Calculated properties

formula, space group, method, mean atomic volume [Å³ per atom], measured
LiSi2N3, Cmc21, r2SCAN+rVV10, 9.6, -
Li4Hg3Sb, I4/mmm, r2SCAN+rVV10, 18.8, -
LiMg2Ga, Fm-3m, r²SCAN, 18.1, volume = 17.72 Å³/atom (diffraction)
NaUN2, R-3m, r²SCAN, 15.1, -
MgZn2S3, Cmc21, r2SCAN+rVV10, 20.4, -
Na2Cd3F8, R-3m, r²SCAN, 15.8, -
Fe5CoGa2, R3m, r²SCAN, 11.9, -
CaO, Pm-3m, r2SCAN+rVV10, 12.1, CaO (Fm-3m): volume = 13.91 Å³/atom (diffraction)
Ca2Sn3O8, R-3m, r²SCAN, 13.9, -
Li2SiS3, Cmc21, r²SCAN, 19.6, -
AlOF, Pnma, r²SCAN, 10.1, -
WC-type VN, P-6m2, r²SCAN, 8.5, VN (Fm-3m): volume = 8.79 Å³/atom (diffraction)
LaTiGe3, P63/mmc, r²SCAN, 20.4, -
Sc2Pd3, Cmcm, r²SCAN, 17.1, -
Ti5VC3, C2/m, r²SCAN, 12.7, -
LaYO3, Ibca, r²SCAN, 16.6, -